Computed values

Crystal	Symmetry	System	Method	Remark	Result	experiment
tetragonal CrZrN2	P4/mmm, #123	-	DFT-PBEsol	-	net moment 0.71 μB per atom	-
trigonal MnNi4Co5	P3m1, #156	under uniaxial strain of +1.5% in the [1-100] direction	PET-OMat-S (machine-learned potential)	-	volume 10.9 Å³ per atom	-
cubic Mg2AuAg	Fm-3m, #225	(111) in-plane biaxial strain of -3%	DFT-PBE	-	volume 17.5 Å³ per atom	-
cubic Ba2CaMoO6	Fm-3m, #225	-	revTPSS	-	volume 14.9 Å³ per atom	volume 14.71 Å³/atom (diffraction)
2H-tungsten(IV) selenide	P63/mmc, #194	-	GW (G0W0 from LDA)	-	calculated smallest direct gap 1.956 eV	smallest direct gap 1.69 eV (0 K, reflectance of the A exciton)
tetragonal barium metatitanate	P4mm, #99	uniaxial ε_[001] = +1%, ε_⊥ = 0	DFT-PBE	-	lowest optical phonon at the zone centre (negative if imaginary) -123.0 cm⁻¹; mean electronic relative permittivity 5.829; long-wavelength refractive index (mean over directions) 2.414; birefringence (extraordinary less ordinary index) -0.218	unstrained BaTiO3 (P4mm): electronic permittivity 5.4, refractive index 2.4 (average index); unstrained BaTiO3 (tetragonal, P4mm): size of the birefringence 0.073 (single crystal, 293 K, average of four crystals, optically negative)
Cd2Sb2O7	Fd-3m	-	DFT-PBEsol	doubtful	energy of formation -1.37 eV per atom	-
monoclinic CSn2N4	Pm, #6	-	HSE06@PBE	-	calculated band gap 0.78 eV	-
rock-salt zinc monoxide	Fm-3m, #225	-	rev-vdW-DF2	-	bulk modulus 174 GPa	bulk modulus 194 GPa (powder, 300 K, high-pressure X-ray diffraction)
trigonal Ta3Nb3C2P4	P-3m1, #164	-	rev-vdW-DF2	-	density of states within about 0.4 eV of the Fermi level 0.652 states/eV per atom	-
orthorhombic AlBAs2	Pmma, #51	-	rev-vdW-DF2	-	volume 21.6 Å³ per atom	-
WSSe	-	two-dimensional structure, -2% in-plane biaxial strain	DFT-HSE06	doubtful: the step to a band edge, which was taken from another method's bands, may not hold here	calculated band gap 2.33 eV	-
orthorhombic Cd2SSe	Pmn21, #31	-	WC	-	calculated band gap 0.51 eV	-
tetragonal lead(II) titanate	P4mm, #99	(001) in-plane biaxial strain of +1%	DFT-PBEsol	-	lattice constant a 3.914 Å; lattice constant c 4.105 Å; density 8.003 g/cm³; mean distance to the nearest neighbour 2.007 Å; shortest distance from O to its first shell of neighbours 1.781 Å; longest distance from O to its first shell of neighbours 1.981 Å	unstrained PbTiO3 (P4mm): density 7.9 g/cm³ (single crystal); unstrained PbTiO3 (tetragonal perovskite, P4mm): a = 3.902, c = 4.143 Å
rhombohedral TiMoC2	R-3m, #166	lattice fixed to that of VMoC2	DFT-PBEsol	-	density of states within about 0.2 eV of the Fermi level 0.308 states/eV per atom; mean Fermi velocity 5.702 10⁵ m/s	-
rhombohedral RuVO3	R3c, #161	-	SevenNet-0 (machine-learned potential)	not the ground state; doubtful: it relaxed to a cell whose proportions differ from the given one's by over 8%	volume 10.7 Å³ per atom	-
monoclinic In3GaSbAs3	Pm, #6	-	PET-OMAD-S (machine-learned potential)	-	volume 28.3 Å³ per atom	-
tetragonal germanium	P43212, #96	uniaxial ε_[110] = +1.5%, ε_⊥ = 0	SCAN	-	calculated band gap 0.30 eV	-
trigonal PbGeC2	P3m1, #156	-	DFT-HSE06	-	calculated smallest direct gap 0.939 eV	-
orthorhombic ZnTiO2Cl2	Pmm2, #25	-	PBE+D3(BJ)	without LO-TO splitting	top optical phonon 535 cm⁻¹	-
orthorhombic TaNbC2	Pmm2, #25	-	PET-OMat-S (machine-learned potential)	without LO-TO splitting	top optical phonon 547 cm⁻¹	-
rhombohedral ZrW3TiC5	R3m, #160	-	DFT-r2SCAN	-	density of states within about 0.2 eV of the Fermi level 0.416 states/eV per atom	-
rhombohedral zinc silicon nitride	R3m, #160	+2.4% biaxial (0001) strain at constant perpendicular cell length	DFT (LDA)	without LO-TO splitting	top optical phonon 979 cm⁻¹	-
monoclinic Sn4SiGe3	Cm, #8	(001) in-plane biaxial strain of +3%	optB88-vdW	-	calculated band gap 0.00 eV	-